Calculated properties

r²SCAN gives MoRu7 (P-6m2) a volume of 13.7 Å³/atom. r²SCAN predicts that Mn7Ni8Sb8Ta (F-43m) has a volume of 17.2 Å³/atom. r²SCAN gives Cu3LaO6 (P4_2/nmc) a volume of 10.6 Å³/atom. r²SCAN predicts that AsLiMn (F-43m) has a volume of 18.0 Å³/atom. In the lab, AsLiMn (P4/nmm) shows a volume of 18.72 Å³/atom (diffraction). r²SCAN predicts that double perovskite Ba2O6OsY has a volume of 14.7 Å³/atom. r²SCAN predicts that AlO5Sr2Y (C2/m) has a volume of 13.1 Å³/atom. r2SCAN+U predicts that Ge3Ni2O8 (R-3m) has a volume of 10.8 Å³/atom. r2SCAN+rVV10 predicts that BeSnTe4Tl2 (I-42m) has a volume of 30.7 Å³/atom. r²SCAN predicts that AlSi (P2_1/m) (spin polarization neglected) has a volume of 18.4 Å³/atom. r²SCAN predicts that Al3O4 (C2/m) has a volume of 10.4 Å³/atom. r2SCAN+rVV10 predicts that Ti2VSiP5 (Pmmn) has a volume of 13.8 Å³/atom. r²SCAN predicts that h-MgO (P63/mmc) has a volume of 11.0 Å³/atom. In the lab, MgO (Fm-3m) shows a volume of 9.35 Å³/atom (300 K, diffraction). r2SCAN+rVV10 predicts that Ag2CuO4P (Cc) has a volume of 12.8 Å³/atom. r2SCAN+rVV10 gives Nb2SiO7 (P4/mbm) a volume of 12.2 Å³/atom. r²SCAN gives Be2P (Fm-3m) a volume of 11.5 Å³/atom. r²SCAN gives Be2Mn (P6_3/mmc) a volume of 9.3 Å³/atom. r2SCAN+U predicts that Cu2In2MnO6Zn (Pm) has a volume of 13.4 Å³/atom. r2SCAN+U gives Mn2WO5 (P1) a volume of 11.6 Å³/atom. r2SCAN+rVV10 gives F3P (P2_12_12_1) a volume of 15.7 Å³/atom. r²SCAN gives BaHO2Ti (P6_3/mmc) a volume of 13.4 Å³/atom. r2SCAN+rVV10 gives Ga2O3Sn2 (P-1) a volume of 15.3 Å³/atom. r²SCAN predicts that Ga2Ni9Ta (P4/mmm) has a volume of 11.4 Å³/atom. r2SCAN+rVV10 gives La2Te5Yb2 (Cmcm) a volume of 34.2 Å³/atom. r²SCAN predicts that O13Sn4Ta3Y (P1) has a volume of 15.0 Å³/atom. r2SCAN+rVV10 predicts that alpha-O2Te (P4_12_12) has a volume of 14.6 Å³/atom. As measured, it has a volume of 14.70 Å³/atom (diffraction). r²SCAN predicts that Cu3InZn3 (P4/nmm) has a volume of 14.4 Å³/atom. HSE06+D3 predicts that Ag3CuSTe (I4_1md) has a volume of 20.3 Å³/atom. r2SCAN+U gives FeMoO4 (P2/c) a volume of 11.1 Å³/atom. r2SCAN+rVV10 predicts that Au2CuGeP2 (Cmmm) has a volume of 17.6 Å³/atom. r2SCAN+rVV10 predicts that Mg2Sc2Te5 (C2/m) has a volume of 28.2 Å³/atom. PBEsol gives AuCu2Sn (Pmmn) a volume of 15.4 Å³/atom. r²SCAN predicts that Fe2MnZn (P4/mmm) has a volume of 12.8 Å³/atom.